Calculated properties

L10 CoPd / PBEsol / density of states within about 0.2 eV of the Fermi level 1.220 states/eV per atom / spin polarisation near the Fermi level -75.93 % / largest spin moment on one atom 1.891 μB [observed: Co0.5Pd0.5 (alloy, Fm-3m): ordered moment = 1.97 μB (for Co, magnetic diffuse neutron scattering)]
CuCr2Se4 (Fd-3m) / PBE / density 5.697 g/cm³ / mean distance to the nearest neighbour 2.431 Å / lattice constant a 10.41 Å / mean distance from the Cu site to its 4 nearest neighbours 2.394 Å [observed: density = 5.818 g/cm³ (spinel, ceramic, X-ray density), a = 10.365 Å (spinel)]
Hf3TiVN5 (Imm2) / PET-MAD-S 1.6 (machine-learned potential) / volume 11 Å³ per atom
HfZrGe2O8 (#82) / PBEsol / mean electron effective mass 0.85 electron masses
GeO2 (#15), -0.5% biaxial strain in the (001) plane / PBEsol / calculated band gap 3.6 eV [observed: unstrained GeO2 (rutile, P42/mnm): band gap = 4.68 eV (10 K, optical absorption)]
SnBiSbTe4, 2D sheet, +3% uniaxial strain in its plane, at right angles to a shortest lattice vector, other dimensions held / LDA / ionization potential 5.4 eV
La2FeAlO6 (#12) / LDA / largest spin moment on one atom 4.084 μB
Hf8Al4CN3 (#164), +3% biaxial strain in the (0001) plane / PBEsol / density of states within about 0.4 eV of the Fermi level 0.331 states/eV per atom / mean in-plane stress, positive in tension 8.355 GPa
ScNbO4 (P-4m2) / r²SCAN / density 5.290 g/cm³ / mean distance to the nearest neighbour 2.006 Å / lattice constant a 3.492 Å / lattice constant c 5.197 Å / mean distance from the Sc site to its 4 nearest neighbours 2.044 Å
BeSnCTe (#24) / PBEsol / volume 19 Å³ per atom
2H-SiC, started as wurtzite / HSE06@PBE / calculated band gap 3.2 eV [observed: band gap = 3.2 eV (2H)]
Ta3WMo3 (#160), -1.5% biaxial strain in the (0001) plane / EAM (force field) / volume 16 Å³ per atom
Zn2SSe (#115), +2.25% biaxial strain in the (001) plane, other dimensions held / LAK / energy relative to the unstrained cell 8.404 meV/atom / mean in-plane stress, positive in tension 2.681 GPa
Bi2Sb4Se6Te3, 2D sheet, +2.4% biaxial strain in its plane / PBE+D3(BJ) / electron affinity 5.1 eV
TaNbC2 (P-6m2), +1.6% biaxial strain in the (0001) plane, other dimensions held / LDA / mean distance to the nearest neighbour 2.148 Å / shortest distance from C to its first shell of neighbours 2.148 Å / longest distance from C to its first shell of neighbours 2.183 Å
half-Heusler VFeSb, on the lattice of NbFeSb / PBE+U (remark: doubtful) / bulk modulus 115 GPa
PdCoSi4 (#123) / PBEsol / lowest optical phonon at the zone centre (negative if imaginary) 146.9 cm⁻¹
Ge3Si (#160) / PBE / calculated band gap 0.2 eV
NbMoN2 (#164) / PBEsol / formation energy -0.9 eV per atom
CsV2F7 (#15) / r²SCAN / net magnetic moment 0.4 μB per atom
BiFeO3 (R3m) / PBE / density of states within about 0.2 eV of the Fermi level 0.564 states/eV per atom / spin polarisation near the Fermi level -58.61 % / largest spin moment on one atom 2.724 μB [observed: BiFeO3 (rhombohedrally distorted perovskite, R3c): ordered moment = 4.11 μB (single crystal, for Fe)]
HgGa2S4 (#40) / PBEsol / volume 23 Å³ per atom [observed: HgGa2S4 (I-4): volume = 22.21 Å³/atom (diffraction)]
CoPdGe (P4/nmm) / SevenNet-0 (machine-learned potential) / lowest optical phonon at the zone centre (negative if imaginary) 70.93 cm⁻¹
HfZrTi2O8 (#82) / MACE-MPA-0+D3(BJ) (machine-learned potential) / volume 11 Å³ per atom